Q: What does GGA-PBEsol give for Si2CGe (P-4m2, tetragonal)?
A: The DOS near E_F (about ±0.4 eV) is 0.145 states/eV per atom.

Task: estimate the GGA-PBEsol result for a (10-10)-oriented surface of manganese antimonide (P63/mmc, hexagonal) (3.4-Å-thick slab).
Answer: workfunction 4.60 eV

Q: What does HSE06 hybrid DFT give for a (11-20)-oriented surface of CaGa2As2 (R-3m, rhombohedral) (8.1-Å-thick slab)?
A: The calculated minimum direct band gap is 0.739 eV.

Q: What does r2SCAN meta-GGA give for a neutral Si vacancy (site 8 of 9) in Si3C (P3m1) (36-atom cell)?
A: The mean outward relaxation of the nearest neighbours around the defect is -0.043 angstrom and the largest displacement of a host atom is 2.133 angstrom.

Task: estimate the GGA-PBEsol result for the (010) surface of Bi2Sb2Se3Te3 (C2/m) (8.4 Å film).
Answer: calculated band gap E_g 0.64 eV

Task: estimate the GGA-PBEsol result for NdNi2Si2 (I4/mmm, tetragonal).
Answer: magnetization M 0.68 Bohr magnetons per atom

Q: What does GGA-PBE give for palladium monogermanide (P213, cubic)?
A: The formation energy from the elements is -0.35 eV per atom.

Task: estimate the TPSS result for H4CoO2Cl2 (C2/m, monoclinic).
Answer: maximum local spin moment 2.591 Bohr magnetons
Experiment gives H4CoO2Cl2 (C2/m) an ordered moment of 3.3 μB (single crystal, for Co, neutron diffraction).

Q: What does DFT-LDA give for the (110) surface of Co (Fm-3m) (7.5 Å film)?
A: The surface energy per unit area is 3.15 J m-2.
When Co (Fm-3m) is measured, the mean surface energy is 2.282 J/m² (high temperature, near melting point).

Task: estimate the GGA-PBEsol result for YAl3PN3 (Cm, monoclinic).
Answer: directionally averaged hole effective mass (harmonic mean) 0.405 mₑ and formation energy referenced to the Cm phases of YAl3N4 and YAl3P4 -57.80 meV atom⁻¹

Task: estimate the r2SCAN meta-GGA result for a (110)-oriented surface of B2 W0.5Mo0.5 (8.9-Å-thick slab).
Answer: DOS near E_F (about ±0.2 eV) 0.769 states/eV per atom

Task: estimate the PET-OMat-S (machine-learned potential) result for Sc2AlN3 (Immm, orthorhombic).
Answer: volume 10.6 Å³/atom